First-principles data

r²SCAN gives As5BGa3In in R3m (at 4 GPa) a cell length a of 3.886 Å, a cell length c of 48.25 Å, a ρ_calc of 5.602 g/cm3, an average distance from each atom to its closest neighbor of 2.329 Å, a shortest Ga–neighbor distance in the first coordination shell of 2.388 Å and a maximum first-shell Ga–neighbour separation r_max of 2.412 Å. HSE predicts that B6CNa in Amm2 (+3% biaxial strain in the (001) plane, other dimensions held) has an average distance from each atom to its closest neighbor of 1.770 Å, a shortest B–neighbor distance in the first coordination shell of 1.604 Å and a maximum first-shell B–neighbour separation r_max of 1.959 Å. r²SCAN predicts that BGaNSb in P3m1 has a calculated electronic band gap of 0.0 eV. PET-OMat-S (machine-learned potential) predicts that Fe3Ni5 in P4/mmm has an isotropic shear modulus μ (Hill approximation) of 83.56 GPa, a polycrystalline Young's modulus (Hill) of 214.7 GPa, a c11 of 319.1 GPa, a c12 of 36.93 GPa, a c13 of 133.1 GPa and a c33 of 254.7 GPa. r²SCAN gives CGe3Pb6 in R3m a ρ_calc of 7.839 g/cm3, an average distance from each atom to its closest neighbor of 2.584 Å, a cell length a of 4.390 Å, a cell length c of 56.10 Å and a mean first-shell distance at the Pb site of 2.785 Å. r2SCAN+rVV10 predicts that MoPd4W in P4/mmm (+1.5% shear strain between [001] and [110]) has a reflectance (589 nm) of 62.58 %, a refractive index n (λ = 589 nm) of 2.392, an absorption index k at 589 nm of 3.749, a refractive index n (λ = 193 nm) of 1.079 and an absorption index k at 193 nm of 2.420. GGA-PBEsol gives Cd4PbS5 in R3m a hole effective mass (harmonic mean over directions) of 1.052 m0. GGA-PBEsol gives indium bismuthide (InBi) in P4/nmm (+0.8% biaxial strain in the (110) plane) (remark: doubtful: it relaxed to a cell whose proportions differ from the given one's by over 8%) a mean atomic volume of 30 A^3/atom. Experiment gives unstrained InBi (P4/nmm) a volume of 29.88 Å³/atom (diffraction).